According to r²SCAN-L, the (001) facet of AuSn4Sb (C2/c) (11.8 Å slab) has a near-Fermi-level density of states (DOS, window half-width ≈ 0.2 eV) of 0.470 states/eV per atom.
At the EAM (force field) level, the (11-20) facet of Zr2Pd3NiAl2 (P3m1) (4.2 Å slab) shows a surface energy of 1.3 J/m^2.
At the HSE06 level, As incorporated on the Si sublattice (site 2 of 4) in SnSi2 (P2/m) (substituted fraction x = 1/16) (remark: doubtful) shows a cell spin magnetic moment of 0.250 μB and a max. atomic spin moment m_s of 0.020 μB.
According to r2SCAN, the (10-10) facet of FrRb2Br3 (P-3m1) (17.1 Å slab) has an electron affinity χ of 1.4 eV.
According to HSE06, Fe incorporated on the Zn sublattice in zinc metasilicate ilmenite (substituted fraction x = 1/8) (remark: doubtful) has a calculated largest energy gap near the Fermi level of 3.670 eV.
At the TASK level, N incorporated on the S sublattice in Ba3SSe2 (P-3m1) (substituted fraction x = 1/4) shows a calculated largest energy gap near the Fermi level of 1.543 eV and a calculated E_LUMO − E_HOMO of 1.543 eV.
According to LAK, Sr5TaSb3O15 (P3m1) has a calculated electronic band gap of 2.3 eV.
According to PBEsol, the (010) facet of Ag2AsSe3 (Imm2) (12.0 Å slab) has an electron work function of 5.2 eV.
According to HSE06, Pd2SeS3 (Pc) has a calculated smallest direct gap of 1.601 eV.
According to HSE06, Y5SnS4 (I4/m) has a near-Fermi-level density of states (DOS, window half-width ≈ 0.4 eV) of 0.340 states/eV per atom.
According to PET-OMat-S (machine-learned potential), the (101) facet of NiAuIn4 (P4/mmm) (3.7 Å slab) has a surface energy of 0.5 J/m^2.
At the PBEsol level, Pt8Zn3 (C2/m) shows a near-Fermi-level density of states (DOS, window half-width ≈ 0.4 eV) of 0.798 states/eV per atom.
At the TM level, a neutral Ta vacancy (4-fold site) in Ta5B2P (Fmmm) (32 atoms per supercell, pure elements as reference) (remark: doubtful: it includes the strain energy of another functional's geometry) shows a defect formation energy of 3.4 eV.
At the vdW-DF3-opt1 level, the (010) facet of Y2Rh2In (Immm) (11.6 Å slab) (remark: doubtful: it includes the strain energy of another functional's geometry) shows a surface energy of 1.6 J/m^2.
At the LDA level, Ir incorporated on the Sn sublattice in distrontium stannate (Sr2SnO4) (P42/ncm) (substituted fraction x = 1/4) shows a cell spin magnetic moment of 0.999 μB and a max. atomic spin moment m_s of 0.558 μB.
According to PBEsol, a neutral O vacancy (site 1 of 3) in Sr2CuB2O6 (P21/c) (44 atoms per supercell) has a cell spin magnetic moment of 2 μB and a max. atomic spin moment m_s of 0.583 μB.
According to MS-PBEl, the (10-10) facet of BaRh2In (R-3m) (8.0 Å slab) has a near-Fermi-level density of states (DOS, window half-width ≈ 0.2 eV) of 0.593 states/eV per atom.
According to r2SCAN, F incorporated on the O sublattice in La4MnOS6 (P63mc) (substituted fraction x = 1/4) (remark: not the ground state) has a substitution energy of 0.8 eV.
At the MS0 level, the neutral P self-interstitial in CsK2ScP2O8 (P-3m1) (28 atoms per supercell) shows a cell spin magnetic moment of 1 μB and a max. atomic spin moment m_s of 0.248 μB.
At the r²SCAN+SOC level, a neutral Pd vacancy (site 2 of 5) in NbPd14Au (P4/mmm) (32 atoms per supercell, pure elements as reference) shows a defect formation energy of 1.2 eV.
According to HSE06, a (101) slab of Mg4GaSn (around 11 Å thick, {111} surface in the parent cubic setting, substitutional Al on the outermost Mg sites) has a calculated electronic band gap of 0.0 eV.
According to revTPSS, rutile-type silicon(IV) oxide has a calculated electronic band gap of 5.8 eV. As measured, SiO2 (P42/mnm) has an optical gap of 8.75 eV (single crystal, 290 K, optical absorption threshold).
At the sX-LDA level, the (10-10) facet of diindium trisulfide (In2S3) (R-3c) (5.7 Å slab) (remark: doubtful: it includes the strain energy of another functional's geometry) shows a surface energy of 0.5 J/m^2.
According to HSE06, a (100) slab of Pd5Ni7 (thickness ≈ 12 Å, indexed as {10-12} in the underlying hexagonal cell, Ge substituted for the outermost Pd) has a near-Fermi-level density of states (DOS, window half-width ≈ 0.2 eV) of 0.325 states/eV per atom, an electron spin polarization in an energy window around E_F of -21.11 % and a max. atomic spin moment m_s of 1.310 μB.